{"formula": "BaSrPCl", "sg": "R3m", "xc": "PET-OMat-S (machine-learned potential)", "volume [Å^3/atom]": 33.4}
{"formula": "ε-FeSi-type nickel monosilicide", "xc": "SCAN+rVV10", "volume [Å^3/atom]": 11.0, "experimental value": "NiSi (Pnma): volume 12.15 Å³/atom (diffraction)"}
{"formula": "CrPt2Ni", "sg": "P4/mmm", "xc": "HSE03", "volume [Å^3/atom]": 14.1}
{"formula": "RbAgTe", "sg": "P63/mmc", "xc": "SevenNet-l3i5 (machine-learned potential)", "volume [Å^3/atom]": 35.8}
{"formula": "SnGeSeTe", "sg": "P4mm", "case": "at 1.5 GPa", "xc": "DFT (PBEsol)", "volume [Å^3/atom]": 26.3}
{"formula": "Ni6Ga4AlSi", "sg": "I4/mmm", "xc": "DFT (PBEsol)", "volume [Å^3/atom]": 11.6}
{"formula": "YNiGa2Al4", "sg": "P4/mmm", "xc": "SCAN+rVV10", "volume [Å^3/atom]": 16.9}
{"formula": "tetragonal silver indium disulfide", "xc": "PET-OMat-S (machine-learned potential)", "volume [Å^3/atom]": 25.2, "experimental value": "volume 24.16 Å³/atom (diffraction)"}
{"formula": "calcium fluorotitanate", "sg": "Fm-3m", "xc": "SevenNet-l3i5+D3(BJ) (machine-learned potential)", "volume [Å^3/atom]": 17.8, "experimental value": "CaTiF6 (R-3m): volume 16.99 Å³/atom (diffraction)"}
{"formula": "KLi6BiO6", "sg": "R-3m", "xc": "r2SCAN+rVV10", "volume [Å^3/atom]": 10.6, "experimental value": "volume 10.65 Å³/atom (293 K, diffraction)"}
{"formula": "IrRu3", "sg": "P63/mmc", "xc": "HISS", "volume [Å^3/atom]": 13.2}
{"formula": "Ca2HfZrO6", "sg": "C2/m", "xc": "DFT-LDA", "volume [Å^3/atom]": 12.0}